Computed values

## ScTaO4 (scandium tantalum oxide) [I4_1md], (110) surface plane, d_slab = 7.1 Å
DFT-PBE results
ionization potential: 7.69 eV

## ordered In0.5Al0.5N [P3m1], (11-20) surface plane, d_slab = 6.6 Å
HSE06@PBE results
ionization potential: 6.20 eV

## Sr2CN2Cl2 [C2/m], (100) surface plane, d_slab = 14.3 Å
DFT-PBEsol results
ionization potential: 4.66 eV

## GeSSe [P3m1], 2D slab, 1L nanosheet
r2SCAN+D3(BJ) results
remark: doubtful
ionization potential: 6.29 eV

## TiPtSe2Te2 [Cm], sheet, 1 layer
DFT (LDA) results
remark: doubtful
ionization potential: 4.97 eV

## AlSb (aluminum antimonide), (110) surface plane, d_slab = 6.6 Å
DFT-PBE results
ionization potential: 4.79 eV
expt.: ionisation energy = 5.22 eV ((110) face)

## GaZnPS [R3m], (11-20) surface plane, d_slab = 5.7 Å
DFT-PBE results
ionization potential: 5.70 eV

## 1T-HfS2 [P-3m1], sheet, 1 layer
DFT (LDA) results
ionization potential: 6.41 eV

## ordered InP0.5As0.5 [R3m], (11-20) surface plane, d_slab = 10.6 Å
DFT-HSE06 results
ionization potential: 5.41 eV

## ZrNCl [R-3m], sheet, 2 layers
DFT (LDA) results
ionization potential: 6.84 eV

## polar orthorhombic ZrO2, (100) surface plane, d_slab = 7.9 Å
DFT-PBEsol results
ionization potential: 7.34 eV

## VScAs2Br2 [Pm], 2D slab, 2 layers thick
DFT (LDA) results
remark: doubtful
ionization potential: 5.73 eV